DFT results

At the PET-OMat-S (machine-learned potential) level, ScTaO4 (Cmc21) (at 6 GPa) shows an average volume per atom of 12 Å³ per atom.
According to PET-OMat-S+D3(BJ) (machine-learned potential), ordered MgSn0.5Si0.5N2 (I-4, no. 82) has an average volume per atom of 12 Å³ per atom.
At the DFT-PBEsol level, Ba2ZrNbO6 (P4/mmm, no. 123) shows an average volume per atom of 14 Å³ per atom.
At the SevenNet-0 (machine-learned potential) level, Pt2NiAg2Cu7 (Pmmm) (-2.4% biaxial strain in the (001) plane) shows an average volume per atom of 13 Å³ per atom.
At the DFT (LDA) level, rubidium hexafluorobismuthate (RbBiF6) (R-3, no. 148) shows an average volume per atom of 15 Å³ per atom. Experimentally, RbBiF6 (R-3) has a volume of 16.93 Å³/atom (diffraction).
At the DFT (LDA) level, ordered Sn0.25Si0.25Ge0.5 (P-4m2, no. 115) shows an average volume per atom of 24 Å³ per atom.
At the DFT-PBE level, YScInN3 (P3m1, no. 156) shows an average volume per atom of 13 Å³ per atom.
According to DFT (LDA), half-Heusler LiMgBi (F-43m) has an average volume per atom of 25 Å³ per atom.